Simulation summary

[hybrid DFT (HSE06)] LiAsSe₂ [Cc, #9]: computed bandgap energy = 1.12 eV; vs experimental value: band gap = 1.06 eV (powder)
[a learned potential, quasi-harmonic to first order, on a structure that the potential relaxed and DFT didn't] Y₂ScIr [Pnma, #62]: thermal expansion coefficient along the c axis at room temperature from a machine-learned potential = 2.3 ppm/K
[vdW-DF-cx] distrontium copper trioxide [Immm, #71]: cell volume per atom = 14.3 Å^3/atom; vs experimental value: volume = 14.54 Å³/atom (diffraction)
[r2SCAN+rVV10] lutetium oxide bromide [P4/nmm, #129]: magnetization M = 0.00 μ_B/atom
[DFT (r2SCAN)] Dy2Pd4InBi [P4/mmm] (remark: 4f moments left out): magnetization M = 0.00 μ_B/atom
[vdW-DF-cx] Tl₂AsF₅ [Fmm2, #42]: ρ_calc = 6.16 g/cc, energy above the convex hull of competing phases = 49 meV/atom
[r2SCAN+rVV10] KHTeO₃ [P2₁, #4]: ρ_calc = 3.71 g/cc, energy above the convex hull of competing phases = 50 meV/atom, cohesive energy = 3.75 eV atom⁻¹
[Boltzmann equation in r2SCAN, with Cu's mass set to 23] 3R-YCuO₂, temperature: 300, grain: 20, mass of: Cu, mass: 23.0: coherence fraction κC/(κP + κC) at room temperature from r2SCAN BTE calculations with one element's mass modified = 0.0 %, r2SCAN BTE 4ph share of heat-carrying phonon scattering at room temperature with mass substitution on one element = 16 %, κ-weighted median phonon MFP at room temperature with mass substitution on one element (Boltzmann transport, r2SCAN meta-GGA) = 135.9 nm, mean LTC at room temperature and 20 nm grain size from BTE calculations with the r2SCAN meta-GGA after changing one element's atomic mass = 5.41 W/(m K)
[DFT (r2SCAN)] Cs₂LiTbF₆ [Fm3̄m, #225]: ρ_calc = 5.30 g/cc
[r2SCAN+rVV10] RbBeAs [P63/mmc]: cell volume per atom = 24.1 Å^3/atom
[isotropic Eliashberg theory in PBEsol] Cd₂Pb₃ [I4/mmm, #139]: superconducting transition temperature from isotropic Eliashberg theory = 4.6 K
[DFT (r2SCAN)] LaVMnB₆ [Imm2, #44]: max. atomic moment = 2.33 μ_B, saturation magnetic polarisation Js = 0.35 T, abs(P(EF)) = 5 %, FM stabilisation energy against the most favourable competing order = 35.2 meV per magnetic atom
[DD-RSH-CAM with spin-orbit coupling] K₃AgCl₄ [R3m, #160]: computed bandgap energy = 6.87 eV
[DFT (r2SCAN)] Sc₂RhIr [Fm3̄m, #225]: heat of formation = -1.11 eV atom⁻¹
[r2SCAN+rVV10] Ac₂GeI₂ [R3̄m, #166]: magnetization M = 0.00 μ_B/atom
[PBEsol, harmonic] LuAuAl [P-62m], element: Au: lowest zone-centre optic phonon wavenumber calculated with PBEsol (negative when imaginary) = 79 1/cm, PBEsol maximum zone-center phonon frequency without the nonanalytic term = 282 1/cm, lowest phonon frequency at cell-doubling q-points (PBEsol, negative if imaginary) = 49 1/cm, most negative phonon frequency (PBEsol, 0 if no imaginary modes) = 0 1/cm, PBEsol highest phonon frequency ω_max = 297 1/cm, average phonon frequency (PBEsol) = 143 1/cm
[r2SCAN+rVV10] Ag₂MgTe₂ [P3̄m1, #164]: heat of formation = -0.42 eV atom⁻¹
[r2SCAN+rVV10] BaCu6P2 [P4/mmm]: integrated solar absorptance A_sol of an optically flat surface = 49 %, plasmonic quality factor −ε1/ε2 at 633 nm = 0.00, R at 633 nm = 46 %
[DFT (r2SCAN)] Ca₂ThS₃ [C2/m, #12]: heat of formation = -2.21 eV atom⁻¹
[r2SCAN+rVV10] CdSn₂Br₆ [C2/m, #12]: low-frequency dielectric constant = 33.3
[r2SCAN+rVV10 with independent particles and HSE06's gap, at long wavelengths] gallium monosulfide [C2/m, #12], gap: HSE06, wavelength: 589, thickness: 500: long-wavelength refractive index (IPA) = 2.44, Δn(ω→0) in the IPA = 0.200; vs experimental value: GaS (P63/mmc): refractive index = 2.715 (at 633 nm)
[DFT (r2SCAN)] Pt₄Se₂SCl₂ [I4̄m2, #119]: cell volume per atom = 21.8 Å^3/atom
[DFT (r2SCAN)] CaTiN₂ [P4/nmm, #129]: computed bandgap energy = 1.17 eV
[DFT (r2SCAN)] HfZrTc₂ [Fm3̄m, #225]: cell volume per atom = 17.4 Å^3/atom